Computed values

HSE predicts that the hexagonal BaGaAl (11-20) surface (P-6m2, hexagonal) (4.4-Å-thick slab) has a calculated band gap of 0.0 eV.

HISS gives the monoclinic ZrSnO4 (0 0 1) surface (C2/c, monoclinic) (3.8-Å-thick slab) a calculated band gap of 5.1 eV.

Experimentally, CdSe0.8Te0.2 (alloy, P63mc) has a band gap of 1.56 eV (film, optical absorption). HSE predicts that the (100) surface of Cd5Se4Te (I-4) (14.6 Å film) has a calculated band gap of 1.5 eV.

HSE03 predicts that the orthorhombic SrPd2Al (1 0 0) surface (Pmmn, orthorhombic) (8.6-Å-thick slab) has a calculated band gap of 0.0 eV.

MS-B86bl gives trigonal InBSb2 (P3m1, trigonal) a calculated band gap of 0.0 eV.

r2SCAN+D3(BJ) predicts that the tetragonal Pd4Au3Al (1 0 0) surface (I4/mmm, tetragonal) (6.1-Å-thick slab) has a calculated band gap of 0.0 eV.

optB86b-vdW gives tetragonal RhPt8 (I4/mmm, tetragonal) a calculated band gap of 0.0 eV.

In experiments on HfS2 (1T octahedral layered, P-3m1), the band gap is 1.96 eV. HSE06@PBE gives cubic HfS2 (Fd-3m, cubic) a calculated band gap of 1.5 eV.